Computed values

- AlB2-type HfB2 [P6/mmm], -0.8% uniaxial strain along [0001]: DFT (LDA) calculated band gap 0.00 eV [lab value: unstrained HfB2 (P6/mmm): band gap = 0 eV (a metal, no gap)]
- BaHfTi2O7 [Imma, No. 74], at 16 GPa: DFT (r2SCAN) (remark: doubtful: the result may have an error that comes from the set-up or the analysis) electron band mass 0.91 m0
- VMoO5 [Amm2]: hybrid DFT (HSE06) calculated band gap 0.00 eV [lab value: VMoO5 (P4/n): band gap = 1.6 eV (photoacoustic spectroscopy)]
- Pb2MnS3 [C2/m, No. 12]: DFT-PBE magnetic moment per atom 0.00 μ_B/atom
- CsVBr3 [P63/mmc, No. 194], no spin: DFT-PBEsol volume per atom 28.5 Å3/atom [lab value: CsVBr3 (P63/mmc): volume = 31.36 Å³/atom (diffraction)]
- Ba4Se3S5 [P1]: HSE06@PBE calculated Eg^dir 2.175 eV
- Sc2AlGaAs4 [P4/mmm, No. 123]: PET-MAD-S 1.6 (machine-learned potential) enthalpy of formation -0.79 eV per atom
- ordered Zr0.25Ti0.75Si [Pmm2, No. 25]: PW91 density of states within about 0.2 eV of the Fermi energy 0.479 states/eV per atom
- Ga2AlN3 [R3, No. 146], +2.4% biaxial strain in the (0001) plane, other dimensions held: DFT-PBE calculated Eg^dir 2.046 eV [lab value: Ga2AlN3 (alloy, P63mc): band gap = 4.09 eV (film, photoluminescence peak)]
- SbBP2 [P3m1, No. 156], on the lattice of AlBP2: PET-MAD-S 1.6 (machine-learned potential) (remark: without LO-TO splitting) maximum zone-center phonon frequency (no LO-TO splitting) 641 cm⁻¹
- HfSi2GeO8 [P-1, No. 2]: DFT (r2SCAN) volume per atom 9.2 Å3/atom
- YZn3 [Fm-3m, No. 225], at 3 GPa: optB88-vdW density of states within about 0.2 eV of the Fermi energy 0.280 states/eV per atom, ⟨vF⟩ 8.858 10⁵ m/s